DFT results

With DFT-PBE, we obtain for Cd<sub>2</sub>SSe (space group P-4m2) (+1.5% isotropic strain within the (110) plane) an energy relative to the unstrained cell of 1.468 meV/atom and a mean in-plane stress, positive in tension of 0.641 GPa.
With DFT-PBEsol, we obtain for Al<sub>4</sub>GaInN<sub>6</sub> (space group P3m1) (at p = 10 GPa) a change in volume of -4.781 %.
Calculations on Co<sub>2</sub>Li<sub>3</sub>O<sub>6</sub>V (space group C2/m) (-1% strain applied along the [010] axis) with DFT-PBEsol yield a largest spin moment on one atom of 1.504 μB, an energy relative to the unstrained cell of 0.860 meV/atom and a uniaxial stress, positive in tension of -3.108 GPa.
With PET-OMat-S (machine-learned potential), we obtain for Ge<sub>2</sub>Pd<sub>3</sub>Pt<sub>2</sub>Sn<sub>3</sub> (space group P3m1) a lowest optical phonon at the zone centre (negative if imaginary) of 34.61 cm⁻¹.
With PBE+D4, we obtain for B32 NaTl (+1% isotropic strain within the (110) plane) a volume of 27.8 Å³/atom. As measured, unstrained NaTl (Fd-3m) has a volume of 26.19 Å³/atom (diffraction).
Calculations on Ga<sub>2</sub>HgTe<sub>4</sub> (space group I-4) with DFT-PBE yield a bulk modulus of 25 GPa.
Calculations on ZrO2 (space group P42/nmc) with GW (G₀W₀@LDA) yield a computed band gap of 5.69 eV. As measured, it has a band gap of 5.8 eV (tetragonal).
Calculations on K2NiF4-type CrO<sub>4</sub>Sr<sub>2</sub> (at p = 6 GPa) with DFT-PBEsol yield a net magnetic moment of 0.27 μB/atom.
Calculations on w-BN (space group P6<sub>3</sub>mc) (at p = 2 GPa) with PET-MAD-S 1.6 (machine-learned potential) yield a volume of 5.9 Å³/atom. In experiments on BN (F-43m) at ambient pressure, the volume is 5.91 Å³/atom (diffraction).
Calculations on YZrPt4 (space group F-43m) with PET-OMat-S (machine-learned potential) yield a shear modulus (Hill average) of 52.00 GPa, a Young's modulus (Hill average) of 142.2 GPa, an elastic constant C11 of 254.2 GPa, an elastic constant C12 of 139.7 GPa and an elastic constant C44 of 48.77 GPa.
Calculations on GeHfO<sub>8</sub>Si<sub>2</sub> (space group Cmm2) with DFT-PBE yield a mean electron effective mass of 0.44 m_e.
With SevenNet-l3i5 (machine-learned potential), we obtain for Cu<sub>2</sub>Pt (space group P-3m1) a volume of 13.4 Å³/atom.